DFT results

* SnMoS2Se2 (space group P-6m2), +3% biaxial strain in the (0001) plane: rev-vdW-DF2 mean atomic volume 22.3 A^3/atom
* orthorhombic Pt2GeSi (space group Pmn2_1), biaxially strained by -1.5% in the (001) plane: PET-MAD-S 1.6 (machine-learned potential) mean atomic volume 15.5 A^3/atom
* MnNi4Co5 (space group P3m1), +3% uniaxial strain along [1-100]: MEAM (force field) mean atomic volume 11.3 A^3/atom
* monoclinic Cu2Al2Se3Te (space group C2), under uniaxial strain of -0.8% in the [100] direction: PET-OMAD-S (machine-learned potential) mean atomic volume 22.6 A^3/atom
* BiGaSe2Te (space group R3m): r2SCAN+D3(BJ)-ATM mean atomic volume 27.0 A^3/atom
* PbSi3 (space group C2/m): r²SCAN mean atomic volume 24.2 A^3/atom
* HfZrTi2O8 (space group C222): SevenNet-0 (machine-learned potential) mean atomic volume 13.2 A^3/atom
* orthorhombic SrNbO3 (space group Cmcm), under 5 GPa: r²SCAN mean atomic volume 12.4 A^3/atom [measured: SrNbO3 (Pnma) at ambient pressure: volume 13.07 Å³/atom (diffraction)]
* MgSnO2 (space group Imma), -3.6% uniaxial strain along [010]: PET-OMAD-S+D3(BJ) (machine-learned potential) mean atomic volume 15.0 A^3/atom
* B20 CoSi (space group P213), +1% biaxial strain in the (001) plane: GFN1-xTB (tight binding) mean atomic volume 11.6 A^3/atom
* orthorhombic TiNbN2 (space group Pmm2): PET-MAD-S 1.6 (machine-learned potential) mean atomic volume 10.3 A^3/atom
* cubic WIr3 (space group Pm-3m): MS2 mean atomic volume 14.2 A^3/atom [measured: WIr3 (P63/mmc): volume 14.35 Å³/atom (diffraction)]
* trigonal Zr2Mo2Se3Te5 (space group P3m1): rev-vdW-DF2 mean atomic volume 25.6 A^3/atom
* orthorhombic Pb3HfSn2O9 (space group Cmmm): PBE mean atomic volume 14.3 A^3/atom
* rhombohedral BaSrHf2O6 (space group R3m): PBE (remark: doubtful) mean atomic volume 14.4 A^3/atom
* orthorhombic GeSiO4 (space group C222_1), under uniaxial strain of +2% in the [001] direction: PBEsol mean atomic volume 14.7 A^3/atom
* zinc-blende BAs, under 3 GPa: GFN1-xTB (tight binding) mean atomic volume 12.8 A^3/atom [measured: BAs (F-43m) at ambient pressure: volume 13.63 Å³/atom (diffraction)]
* cuprite Cu2O: LDA mean atomic volume 12.2 A^3/atom [measured: volume 12.97 Å³/atom (diffraction)]
* calcite-type VBO3: PBE mean atomic volume 9.1 A^3/atom [measured: volume 8.64 Å³/atom (diffraction)]
* rhombohedral CdZnO2 (space group R3m), biaxially strained by -1% in the (11-20) plane: PBE+D4 mean atomic volume 14.2 A^3/atom
* tetragonal Co4Fe2AlGe (space group P4/nmm): PBE mean atomic volume 11.7 A^3/atom
* rhombohedral Fe4Co (space group R-3m), biaxially strained by -2.4% in the (0001) plane: PET-MAD-S 1.6 (machine-learned potential) mean atomic volume 9.5 A^3/atom
* tetragonal In2WO6 (space group P4_2/mnm): PBE mean atomic volume 12.7 A^3/atom
* monoclinic Nb2TiRe (space group P2/m), biaxially strained by -2.4% in the (001) plane: PET-OMAD-S (machine-learned potential) mean atomic volume 15.9 A^3/atom
* SrPbV2O6 (space group Amm2): PBE+U mean atomic volume 14.0 A^3/atom
* Ti4CN2 (space group I4/mmm): r²SCAN mean atomic volume 11.0 A^3/atom
* tetragonal NiHgGe4 (space group P4/mmm), under 6 GPa: MACE-MPA-0 (machine-learned potential) mean atomic volume 18.5 A^3/atom
* monoclinic GeSi2N4 (space group Cc), biaxially strained by -1% in the (001) plane: PET-OMAD-S (machine-learned potential) mean atomic volume 10.0 A^3/atom
* monoclinic ZrTiN2O (space group Cc), biaxially strained by -3% in the (001) plane: PET-OMAD-S+D3(BJ) (machine-learned potential) mean atomic volume 10.8 A^3/atom
* L12 NbCo3 (space group Pm-3m): PBEsol mean atomic volume 11.5 A^3/atom
* trigonal Ag2Au7Sn2Bi (space group P3m1): PBE mean atomic volume 20.2 A^3/atom
* hexagonal LaIr5 (space group P6/mmm): CHGNet 0.3.0 (machine-learned potential) mean atomic volume 18.2 A^3/atom [measured: volume 17.63 Å³/atom (diffraction)]